ZrAuCuSn in Pmmm by SCAN => atomic volume 18.0 Å3/atom
MgCdSSe in P3m1, at 4 GPa by PET-OMat-S (machine-learned potential) => atomic volume 24.6 Å3/atom
TaS2H in R3m by SCAN+rVV10 => atomic volume 15.1 Å3/atom
Ir2InAl in P4/mmm by MS-PBEl => atomic volume 15.0 Å3/atom
Ti4Ru3In in P4/mmm by PET-OMat-S (machine-learned potential) => atomic volume 15.7 Å3/atom
HfPt2Ga in P6_3/mmc, +0.75% biaxial strain parallel to (11-20) by r2SCAN => atomic volume 17.1 Å3/atom
Cs2IrClBr5 in I4mm by PET-OMat-S (machine-learned potential) => atomic volume 36.2 Å3/atom
C15 LaRu2 in Fd-3m by SevenNet-0 (machine-learned potential) => atomic volume 19.2 Å3/atom; vs experiment: volume 19.10 Å³/atom (diffraction)
TiTaC in R3m by SevenNet-l3i5 (machine-learned potential) => atomic volume 13.7 Å3/atom
Y5Ge2O12 in C2/m by HSE06 => atomic volume 12.6 Å3/atom
La6AsPSe4 in C2/m by PET-OMat-S (machine-learned potential) => atomic volume 28.5 Å3/atom
InAl3SbAs3 in P3m1, -1.5% biaxial strain parallel to (10-10) by optB88-vdW => atomic volume 26.1 Å3/atom
CsGeTeS2 in P1 by r2SCAN+SOC => atomic volume 36.1 Å3/atom
BaSrLa2Au4Sn4 in C2/m by BEEF-vdW => atomic volume 29.3 Å3/atom
MgY3N in Pm-3m, +3% biaxial strain parallel to (001) by optB86b-vdW => atomic volume 23.6 Å3/atom
In3Ga3S3Te2Se in P31m by SevenNet-0+D3(BJ) (machine-learned potential) => atomic volume 26.4 Å3/atom
NaGaSiO4 in I-4 by PBEsol => atomic volume 13.6 Å3/atom
BaSrCuZn in R3m by r2SCAN => atomic volume 35.3 Å3/atom
V4N2AsSb in P-6m2 by HSE06 => atomic volume 12.3 Å3/atom
Ge6Se2Te3S in C2 by PBEsol => atomic volume 23.8 Å3/atom
CaCu2Si in R-3m by r2SCAN => atomic volume 17.9 Å3/atom
W2B in I4/mcm by PBEsol => atomic volume 12.1 Å3/atom; vs experiment: volume 12.26 Å³/atom (diffraction)
Zr3S4Te2 in P-3m1 by LDA => atomic volume 23.4 Å3/atom
ZnN6 in P2_1/c by r2SCAN+D3(BJ)-ATM => atomic volume 13.5 Å3/atom
potassium lanthanum sulfide in P6_3/mmc by PBEsol => atomic volume 28.2 Å3/atom; vs experiment: KLaS2 (R-3m): volume 28.79 Å³/atom (300 K, diffraction)
LaPdP in F-43m by rSCAN => atomic volume 23.0 Å3/atom
Sr2Li2HfSe5 in C2/m by BEEF-vdW => atomic volume 25.1 Å3/atom
Si2Te in Cmcm by rVV10 => atomic volume 26.4 Å3/atom
ScTi2PdN in I4/mcm by MS0 => atomic volume 14.6 Å3/atom
Cd5S2Se3 in R3m by HSE06 => atomic volume 27.5 Å3/atom
Ag2Al2Se3S in C2 by MS2 (remark: doubtful: this method may have relaxed the cell to another structure than the given one) => atomic volume 23.2 Å3/atom
Zr2BiAsSe2 in Cm by PET-OMAD-S (machine-learned potential) => atomic volume 22.0 Å3/atom